Calculated properties

Ti₂HfCN₂ (010) (Imm2), 8.7 Å film by PET-MAD-S 1.6 (machine-learned potential) => surface energy γ 1.61 J m-2
Na₃Sn (100) (I4/mmm), 7.2 Å film by DFT-PBEsol => average nearest-neighbour interatomic distance 3.134 Å, slab thickness between the outermost nuclei 4.923 Å, shortest interatomic distance d_min 3.016 Å
HfZrO₄ (HZO) (I4₁/a), (110) slab, 3.5 Å film by DFT (r2SCAN) (remark: doubtful: it includes the strain energy of another functional's geometry) => surface energy γ 1.09 J m-2
W₂Ta (101̄0) (P3̄m1), 7.9 Å film by WC (remark: doubtful: it includes the strain energy of another functional's geometry) => surface energy γ 3.73 J m-2
Ge (germanium), neutral interstitial germanium (Geᵢ), 32-atom cell by DFT-PBE (remark: doubtful: the moment doesn't fit the electron count, so bands are partly filled on this k-mesh) => net spin magnetic moment per cell 0.595 μ_B, maximum local spin moment 0.025 μ_B
Co3NiO6 (R3) by DFT-PBE => volume 8.8 Å³/atom
Sn₂CGe (R3m) by DFT (LDA) => B_0 78 GPa
2H-tungsten disulphide, ultrathin sheet, 3 layers by DFT (LDA) => electron affinity 4.35 eV; vs measured: WS2 (R3m): electron affinity 3.62 eV (film, 1 layer, inverse photoemission with UPS)
Au₆AsPS₆ (R3) by DFT-PBEsol => harmonic average of the effective mass of holes over crystal directions 0.918 m_e, arithmetic mean of the Voigt and Reuss shear moduli 10.52 GPa, Young's modulus (Voigt–Reuss–Hill average) 28.72 GPa, highest Γ-point phonon frequency of the simulation cell 410.3 cm^-1, ΔE_mix vs. R3c Au₃PS₃ and R3c Au₃AsS₃ 0.769 meV/atom, Voigt-Reuss-Hill Poisson ratio ν_VRH 0.365
Bi₂Te₃ (bismuth(III) telluride), ultrathin sheet by PBE+D3(BJ) => electron affinity 4.52 eV
Ag (elemental silver) (R3̄m), (101̄1) slab, 9.8 Å film by EAM (force field) => surface energy γ 0.65 J m-2; vs measured: Ag (Fm-3m): mean surface energy 1.12 J/m² (at the melting point)
K2AgBi (Cmcm), neutral Ag-on-Bi antisite, 32-atom cell, from the pure elements by PBE+D3(BJ) (remark: doubtful: it includes the strain energy of another functional's geometry) => formation energy E_f 2.15 eV
ZrO₂ (zirconium dioxide) (P4₂/nmc), (100) slab, 7.2 Å film by HSE06@PBE => ionization energy 7.05 eV
delta′-niobium mononitride (101̄0), 7.7 Å film by DFT-PBEsol => vacuum work function 3.66 eV; vs measured: NbN (phase not stated): work function 3.92 eV
TiNiSi2 (P4/mmm), Zr substituting for Ti, 25% Zr by DFT (r2SCAN) => D(E) averaged from about 0.4 eV below to about 0.4 eV above E_F 0.437 states/eV per atom
Y₂CH₂ (P3̄m1), substitutional boron impurity at the carbon site (B_C), 1 in 6 by DFT-PBEsol => D(E) averaged from about 0.4 eV below to about 0.4 eV above E_F 0.347 states/eV per atom